First-principles data

We ran PBE+D3(BJ) on SiSeS (space group Ima2) and found that its volume is 25.6 Å³ per atom.

We ran PBEsol on AlInN$_{2}$ (space group R3m) and found that its volume is 12.9 Å³ per atom.

We ran MACE-MPA-0 (machine-learned potential) on TiO2 (space group P3121) and found that its volume is 19.7 Å³ per atom. Measurements on TiO2 (P42/mnm) find a volume of 10.39 Å³/atom (diffraction).

We ran PBEsol on Al$_{2}$In$_{2}$As$_{3}$Sb (space group Amm2) and found that its volume is 26.9 Å³ per atom.

We ran r2SCAN on diamond cubic Si (space group Fd-3m) and found that its volume is 20.2 Å³ per atom. When it is measured, the volume is 20.02 Å³/atom (diffraction).

When hafnium(IV) silicate (HfSiO$_{4}$) (space group Cmmm) is calculated with MACE-MPA-0+D3(BJ) (machine-learned potential), the volume is 10.0 Å³ per atom. In the lab, HfSiO4 (I41/amd) shows a volume of 10.73 Å³/atom (diffraction).

When Sn$_{4}$Pd (space group Ccce) is calculated with PET-OMat-S (machine-learned potential), the volume is 24.9 Å³ per atom. Experimentally, Sn4Pd (Ccce) has a volume of 23.55 Å³/atom (diffraction).

We ran MACE-MPA-0 (machine-learned potential) on HfSnS$_{3}$ (space group Pnma) and found that its volume is 24.7 Å³ per atom. Experimentally, HfSnS3 (Pnma) has a volume of 23.42 Å³/atom (diffraction).